compound  symmetry  case  method  remark  result  measured
Bi2In4S9  P2_1/m  (0 1 0) slab, atoms: as cut  r²SCAN+rVV10  -  semilocal ionisation potential IP = E_vac − E_V 5.67 eV; CBM depth below vacuum (semi-local functional) 3.59 eV  -
CuMn2O5  C2/c  -  r²SCAN+U+rVV10  -  cell volume per atom 10 Å^3/atom  -
O7Sc2Ti2  C2/m  -  r²SCAN, Reuss's bound at 300 K  -  r2SCAN Reuss-averaged bulk modulus at room temperature 141.6 GPa  -
Ag3Al8Cu4KTe16  I-4  -  HSEsol  -  net magnetization 0.0 μB/atom  -
stibioclaudetite (AsO3Sb)  -  -  r²SCAN+rVV10  -  min ω_opt(Γ) 37 cm⁻¹; wavenumber of the highest vibrational mode at the Brillouin zone center with TO–LO splitting 811 cm⁻¹; out-of-plane ε_0 9.75  -
KGd(CO3)F2  Fddd  -  PBEsol, at the ground state's structure  -  estimated E_C − E_5d(Ce³⁺) 0.85 eV  -
L21 Au2InSc  -  -  r²SCAN+rVV10  -  calculated band gap 0.0 eV  -
CaGeO3  P-1  -  HSE06 hybrid DFT  -  calculated band gap 5.2 eV  -
Cu2ZnIn2S5  C2221  (101) surface  r2SCAN meta-GGA  -  IP 5.3 eV  -
O48Pb16PdTi15  I4mm  -  r2SCAN meta-GGA  -  net magnetization 0.0 μB/atom  -
Fe3Ni12V  P4/mmm  -  r2SCAN meta-GGA  -  formation enthalpy -0.1 eV atom⁻¹  -
I6Na2Zr  R-3  -  HSE06+D3  -  cell volume per atom 35 Å^3/atom  -
Ga3InSb4  P-43m  -  r²SCAN+rVV10  -  bulk modulus K 53 GPa  -
Ba3O4Sr  Pm-3m  -  r2SCAN meta-GGA  -  calculated band gap 2.5 eV  -
B1 CaTe  -  -  r²SCAN+rVV10  -  crystallographic density D_x 4.34 g cm⁻³; cohesive energy 4.28 eV atom⁻¹  density = 4.33 g/cm³ (B1), cohesive energy = 662 kJ/mol (heats of formation)
chalcopyrite AlGaP2  -  -  r2SCAN meta-GGA  -  crystallographic density D_x 3.23 g cm⁻³; formation energy with respect to competing phases 3 meV per atom; cohesive energy 3.94 eV atom⁻¹  -
Ba2CaUO6  P21/c  -  DD-r²SCANH with spin-orbit coupling  -  calculated band gap 4.8 eV  -
H3Ta5  P1  -  r2SCAN meta-GGA  -  r²SCAN adsorption energy of H -1.24 eV  -
SrBi2O4  C2/m  F on O's site  the study of a defect in HSE06 (with r²SCAN+rVV10's lattice and size correction)  -  HSE06 acceptor ionisation energy of the defect, measured from the top of the valence band 3.18 eV; HSE06 trap depth of the deepest defect level, relative to the nearest band edge 0.60 eV; dopant donor level below the CBM (HSE06) 0.60 eV  -
FeBe8Ge3Si4P16  I-4  -  r2SCAN meta-GGA  -  formation enthalpy -0.3 eV atom⁻¹  -
Y3Zr(PO4)4  P1  -  r2SCAN meta-GGA  -  calculated band gap 1.4 eV  -
GeMg2N4Si  Pmn2_1  silver atom occupying a silicon lattice site  r²SCAN, against HSE06's band edges  -  donor ionisation energy (E_C − E_D) 3.87 eV; E_A − E_V 1.62 eV; depth of the deepest CTL from the closest band edge 1.62 eV  -
TlSe-type InS2Tl  I4/mcm  -  DD-RSH-CAM with spin-orbit coupling  -  calculated band gap 1.5 eV  InS2Tl (C2/c): band gap = 2.2 eV (indirect)
Ca8Co7La8MnNb8O48  P1  -  r²SCAN+U  -  highest magnetic moment on any atom 4.16 μ_B; saturation magnetization 0.02 T; FM stabilisation energy against the most favourable competing order -6 meV per magnetic atom  -
monoclinic BaIrO3  C2/m  element: Ir  r2SCAN meta-GGA  -  range of ¹⁹³Ir isomer shifts across sites 0.37 mm/s  -
Ca3CuPd2  Pnma  (1 0 1) slab  RPBE  on (101), next to Ca, Cu and Pd  DFT-RPBE N2 dissociation barrier starting from the gas-phase molecule 1.93 eV; RPBE dissociative adsorption energy of N2 (adjacent fragments) 0.84 eV; N2 dissociation TS energy (RPBE) 1.934 eV  -
C2HfTa2  Immm  sulfur in an interstitial position  r2SCAN meta-GGA  -  binding energy E_b of one inserted S atom 1.22 eV; volume change on inserting one S atom 9.9 Å^3; total magnetic moment of the cell with one extra S atom relative to the pristine cell 0.00 μ_B  -
CaMgO4Si olivine  -  -  r²SCAN0  -  calculated smallest direct gap 7.75 eV; crystallographic density D_x 3.10 g cm⁻³; formation energy with respect to competing phases -15 meV per atom  density = 3.04 g/cm³ (olivine, from X-ray cell)
LaMgO6RuSr  P2_1  -  HSE06 hybrid DFT  -  calculated band gap 2.5 eV  -
MgIn2SnO6  R3  -  r2SCAN meta-GGA  -  formation enthalpy -2.1 eV atom⁻¹  -
beta-NaFeO2-type GeN2Zn  -  -  r2SCAN meta-GGA  -  cell volume per atom 11 Å^3/atom  volume = 11.40 Å³/atom (diffraction)
AgAlSnTe4  I-4  neutral vacant tellurium site  r²SCAN+rVV10  -  change in total supercell magnetisation on introducing a vacancy 0.00 μ_B  -